DFT results

Calculations on an isolated sheet of W2Mo2S5Se3 with GGA-PBEsol (remark: doubtful) yield an electron affinity of 3.59 eV.

Calculations on BiGa3N4 [Pm] with GGA-PBE yield a computed electronic band gap of 0.00 eV.

With GGA-PBEsol, we obtain for Ir3Co [Cmmm] (+0.75% biaxial strain in the (001) plane) a lattice parameter along the a axis of 5.347 Å, a lattice parameter b of 7.544 Å, a length of lattice vector c of 2.666 Å, a density of 19.62 g/cm^3, a mean NN distance of 2.666 Å and a distance from cobalt to the closest atom in its first coordination shell of 2.666 Å.

Calculations on monoclinic Cd3ZnS2Se2 [No. 6] (+2.4% biaxial strain in the (001) plane) with GGA-PBEsol yield a longest center-to-vertex distance in the S coordination polyhedron of 2.579 Å and a (001) out-of-plane strain of -2.012 %.

With GGA-PBE, we obtain for orthorhombic SnGeSi2O8 [No. 47] (+2.25% shear strain between [100] and [001]) a directional harmonic mean hole mass ⟨1/mh*⟩⁻¹ of 1.525 m₀, a strain energy of 1.631 meV per atom and a shear stress of 2.403 GPa.

With GGA-PBEsol, we obtain for orthorhombic In2TlGaTe4 [No. 23] (-2.4% biaxial strain in the (100) plane) a volume per atom of 28.8 Å³ per atom.

Calculations on tetragonal MgSnO2 [No. 129] with rev-vdW-DF2 yield a heat of formation of -1.96 eV atom⁻¹.

Calculations on SnSiO4 [Pc] (-1% biaxial strain in the (001) plane) with DFT-LDA yield a strain energy of 0.940 meV per atom and an average in-plane stress (tensile positive) of -0.629 GPa.

With PET-OMat-S+D3(BJ) (machine-learned potential), we obtain for BiSbS3 [R3m] (on the lattice of BiSbSe3) (remark: without LO-TO splitting) a top zone-centre optical mode of 246 cm^-1.

Calculations on Sc2AlGaO6 [Cm] (-1.2% biaxial strain in the (010) plane) with rSCAN (remark: doubtful) yield a directional harmonic mean hole mass ⟨1/mh*⟩⁻¹ of 1.789 m₀.

With PET-OMAD-S (machine-learned potential), we obtain for trigonal NaAgCl2 [No. 164] a heat of formation of -1.12 eV atom⁻¹.

Calculations on CrB-type ZrAl [Cmcm] with DFT-LDA (remark: doubtful: it includes the strain energy of another functional's geometry) yield a heat of formation of -0.46 eV atom⁻¹. As measured, it has a formation enthalpy of -106 kJ/mol (Knudsen effusion).

Calculations on Ru2Al9 [P21/c] (at 3 GPa) with GGA-PBE yield a lattice parameter along the a axis of 6.274 Å, a lattice parameter b of 6.479 Å, a length of lattice vector c of 8.726 Å, a density of 4.191 g/cm^3, a mean NN distance of 2.506 Å and a distance from ruthenium to the closest atom in its first coordination shell of 2.458 Å.

Calculations on NiO [R-3m] with LAK yield a total magnetic moment per atom of 0.00 μB/atom.

Calculations on hexagonal Mg4As2Te [No. 187] with revPBE+D3(BJ) yield a volume per atom of 29.1 Å³ per atom.

With PET-OMat-S (machine-learned potential), we obtain for monoclinic BAl3N2P2 [No. 6] a lowest Γ-point phonon frequency excluding acoustic modes (imaginary reported as negative) of 150.1 cm^-1.

Calculations on orthorhombic GaAl2P2As [No. 44] (+4.5% shear strain between [001] and [100]) with CHGNet 0.3.0+D3(BJ) (machine-learned potential) yield a strain energy of 1.865 meV per atom and a shear stress of 0.552 GPa.

Calculations on Li2PdH2 [I4/mmm] with rSCAN yield a near-Fermi-level density of states (DOS, window half-width ≈ 0.2 eV) of 0.074 states/eV per atom.

With PBE+D3(BJ), we obtain for monoclinic NbTi2Se6 [No. 12] a volume per atom of 20.6 Å³ per atom.

With DFT-LDA, we obtain for tetragonal In3PAs2 [No. 119] a compression modulus of 63 GPa.

Calculations on K2Te [Fm-3m] (+5.4% shear strain between [001] and [110]) with GGA-PBE yield a static dielectric constant κ of 6.3.

Calculations on WSTe [P-3m1] with PBE+D3(BJ) yield a volume per atom of 20.6 Å³ per atom.

With GGA-PBEsol, we obtain for orthorhombic SnGe2SiO8 [No. 47] an electron band mass of 0.22 m₀.

With rev-vdW-DF2, we obtain for trigonal Ge2SbGaTe5 [No. 156] a heat of formation of -0.12 eV atom⁻¹.

Calculations on trigonal SiC [No. 156] with PBE+D3 (remark: doubtful: it includes the strain energy of another functional's geometry) yield a heat of formation of -0.29 eV atom⁻¹. When SiC (phase not stated) is measured, the formation enthalpy is -65.3 kJ/mol (298 K, marked uncertain).

With MACE-MPA-0 (machine-learned potential), we obtain for orthorhombic Pt5Ni3 [No. 35] (+2% biaxial strain in the (100) plane, other dimensions held) a strain energy of 16.76 meV per atom and an average in-plane stress (tensile positive) of 9.000 GPa.

Calculations on LiPd2Sn [Fm-3m] with DFT-LDA yield a near-Fermi-level density of states (DOS, window half-width ≈ 0.2 eV) of 0.384 states/eV per atom and a Fermi-surface average of vF of 8.896 10⁵ m/s.

Calculations on trigonal CsAu3Se2 [No. 164] (-1.5% biaxial strain in the (10-10) plane) with r²SCAN yield a strain energy of 0.617 meV per atom and an average in-plane stress (tensile positive) of -0.217 GPa.

Calculations on rhombohedral TaNb3S8 [No. 160] with DFT-LDA (remark: doubtful: it includes the strain energy of another functional's geometry) yield a heat of formation of -1.23 eV atom⁻¹.

Calculations on monoclinic CsRbBi2F8 [No. 10] (+0.5% biaxial strain in the (010) plane) with GGA-PBEsol (remark: doubtful) yield a directional harmonic mean hole mass ⟨1/mh*⟩⁻¹ of 2.055 m₀.

Calculations on tetragonal W4BTe [No. 119] with GGA-PBE yield a computed electronic band gap of 0.00 eV.

Calculations on cubic SrTiO3 [Pm-3m] (+2.4% uniaxial strain along [111], other dimensions held) with PBE0 yield a computed electronic band gap of 3.97 eV. Experimentally, unstrained SrTiO3 (Pm-3m) has a band gap of 3.1 eV (powder, diffuse reflectance).